When Au2Cd3 (R-3m) is calculated with optB88-vdW, the volume is 20.2 Å³ per atom.
When CsBrF2 (Pnnm) (at 6 GPa) is calculated with PBEsol+D3, the volume is 19.7 Å³ per atom.
When Fr5CuO2Se (P4/mmm) is calculated with r²SCAN+D3(BJ)-ATM, the volume is 38.1 Å³ per atom.
When Hf2Ti2C (P-3m1) is calculated with HSEsol, the volume is 16.7 Å³ per atom.
We ran DFT-HSE06 on VW3 (P4/mmm) and found that its volume is 15.1 Å³ per atom.
We ran rVV10 on ordered GeS0.5Te1.5 (Cm) (-0.8% equibiaxial strain in (001)) and found that its volume is 32.5 Å³ per atom.
When TlIrTe2 (P-3m1) is calculated with optB88-vdW, the volume is 28.9 Å³ per atom.
We ran DFT-r2SCAN on Al6P2AsSb3 (P3m1) and found that its volume is 25.2 Å³ per atom.
When rock-salt CsI is calculated with PET-OMAD-S (machine-learned potential), the volume is 55.6 Å³ per atom. As measured, CsI (Pm-3m) has a volume of 47.62 Å³/atom (diffraction).
When Ag3As11 (Cm) is calculated with MACE-MPA-0 (machine-learned potential), the volume is 25.7 Å³ per atom.
When PbGeTe4 (I422) (-0.5% biaxial strain in the (001) plane) is calculated with MACE-MPA-0 (machine-learned potential), the volume is 31.1 Å³ per atom.
When Sc3AlO (P63/mmc) is calculated with DFT-HSE06, the volume is 17.1 Å³ per atom.